Calculations on trigonal GaSrGeH (P3m1) (+1% (0001) biaxial strain) with HSE06@PBE yield a calculated band gap of 0.93 eV.

Calculations on B2 PdCu with r²SCAN yield a bulk modulus of 173 GPa.

With GW (G0W0@PBE), we obtain for rock-salt MgS (Fm-3m) a calculated smallest direct gap of 5.258 eV.

Calculations on O3-LCO (at 6 GPa) with PBEsol yield a volume of 7.6 Å³/atom. As measured, LiCoO2 (R-3m) at ambient pressure has a volume of 8.04 Å³/atom (298 K, diffraction).

Calculations on AlB2-type scandium diboride (at 1.5 GPa) with r²SCAN (remark: without LO-TO splitting) yield a top optical phonon of 766 cm-1.

With PBE0@PBE, we obtain for rhombohedral germanium monotelluride (+1.5% (0001) biaxial strain) a calculated band gap of 1.38 eV. In experiments on unstrained GeTe (R3m), the optical gap is 0.8 eV (crystalline, approximate absorption edge, probably Burstein-shifted above the true gap).

Calculations on cubic AlRu2Mo (Fm-3m) with PET-OMAD-S (machine-learned potential) yield a volume of 13.9 Å³/atom.

Calculations on SnOS (P213) with mBJ yield a mean electron mass of 0.13 m_e.

With vdW-DF2, we obtain for cubic sodium (Na) (Im-3m) (-0.5% (110) biaxial strain) a density of states within about 0.2 eV of the Fermi level of 0.423 states/eV per atom, a mean Fermi velocity of 11.52 10⁵ m/s, a Drude plasma energy (mean over directions) of 6.275 eV, a resistivity times mean free path, ρλ (mean over directions) of 13.77 10⁻¹⁶ Ω m², an energy relative to the unstrained cell of -0.004 meV/atom and a mean in-plane stress, positive in tension of -0.044 GPa. In the lab, unstrained Na (Im-3m) shows a plasma energy of 5.91 eV (from optical plasma edge, core polarisation neglected).

Calculations on cubic K2CsP (Fm-3m) with AM05 (remark: doubtful) yield a hole mass (harmonic mean over directions) of 0.828 m_e.

Calculations on tetragonal GeSiO4 (I-4) with PBEsol yield a volume of 15.5 Å³/atom.

With PBEsol, we obtain for AlB2-type lutetium diboride a bulk modulus of 188 GPa.